formula, symmetry, case, experiment, method, result
orthorhombic GeMoNb2, Ama2, -, -, r2SCAN, total magnetic moment per atom 0.0 μB per atom
monoclinic AsNaS2, C2/c, -, "AsNaS2 (monoclinic, P21/c): density = 2.86 g/cm³ (directly measured density)", r2SCAN, density 2.97 g/cm3; decomposition energy (negative if stable) 19 meV per atom; cohesion energy 3.16 eV/atom
tetragonal bismuth tantalate (BiTaO4), I41/a, -, "BiTaO4 (P-1): band gap = 3.06 eV (powder, UV-vis diffuse reflectance)", r2SCAN, calculated E_g^dir 3.99 eV
Li8SrSi, R-3m, -, -, r2SCAN, V/N 22 Å³ per atom
orthorhombic CO5Pb3, Pnma, -, -, r²SCAN+rVV10, V/N 16 Å³ per atom
orthorhombic RhRuSb2, Pmn21, element: Sb, -, "r²SCAN+rVV10, harmonic", lowest zone-centre optical mode frequency calculated with r2SCAN (negative if imaginary) 86 cm⁻¹; r2SCAN maximum zone-center phonon frequency without the nonanalytic correction 244 cm⁻¹; lowest phonon frequency at cell-doubling wave vectors from r2SCAN (negative values denote imaginary modes) 63 cm⁻¹; most negative vibrational frequency with the r2SCAN meta-GGA (0 if all frequencies are real) 0 cm⁻¹; r²SCAN maximum phonon frequency ω_max 251 cm⁻¹; first moment of the normalized r2SCAN phonon density of states 160 cm⁻¹
cesium silver indium chloride double perovskite, -, -, -, r²SCAN+rVV10, electron effective mass 0.30 m_0
orthorhombic BeClN3, Pnna, -, -, "r²SCAN, of the electrons alone, at long wavelengths", Δn 0.294; RI 1.580
monoclinic Ni2Y3, C2/m, -, -, r2SCAN, largest atomic magnetic moment 0.07 Bohr magnetons; saturation magnetic polarisation J_s 0.04 T; absolute value of the spin polarization at E_F 19 %; energy by which FM order is favored over the best competing order 11 meV per magnetic atom
SrAsH, Cmcm, -, -, r2SCAN, formation energy per atom -0.8 eV/atom
CaAs3, C2/m, -, -, r2SCAN, localised surface plasmon Q factor (−ε_1/ε_2) for 633 nm light 0.00; reflectivity R(λ = 633 nm) 39 %; visible light transmittance of a film 10 nm thick 32 %; polarised reflectance contrast ΔR at 633 nm 8 points; mean interband contribution to Im ε between 800 and 2500 nm 4.5; mean absorption cross section per unit volume of a small sphere in water at wavelengths from 700 to 1350 nm 2.1 μm² per μm³
YAl, Cmcm, -, -, r2SCAN, formation energy per atom -0.5 eV/atom